DFT results

r2SCAN+D4 run on rock-salt titanium carbide in Fm-3m finished: formation enthalpy = -1.01 eV per atom [experiment: formation enthalpy = -184.1 kJ/mol (298.15 K, oxygen bomb calorimetry)]
rVV10 run on GdPd3 in Pm-3m finished: formation enthalpy = -0.86 eV per atom [experiment: formation enthalpy = -0.826 eV/atom (powder, direct synthesis calorimetry)]
PBE run on Cs2CdGe3S8 in P212121 finished: formation enthalpy = -0.71 eV per atom
PBEsol run on SrB4O7 (strontium tetraborate) in Pmn2_1 finished: formation enthalpy = -2.72 eV per atom [experiment: formation enthalpy = -3332.6 kJ/mol (orthorhombic, 298 K)]
PBE+D3 run on NaAl11O17 (sodium beta-alumina) in P6_3/mmc finished: formation enthalpy = -2.98 eV per atom
SCAN run on antifluorite sodium selenide finished: formation enthalpy = -1.25 eV per atom [experiment: formation enthalpy = -342 kJ/mol (298 K, thermochemical tables)]
B3LYP run on Pb7O4(BO3)Br3 in C2/c (remark: it relaxed far from the starting structure) finished: formation enthalpy = -1.46 eV per atom
optB86b-vdW run on tetragonal yttrium lithium fluoride finished: formation enthalpy = -3.92 eV per atom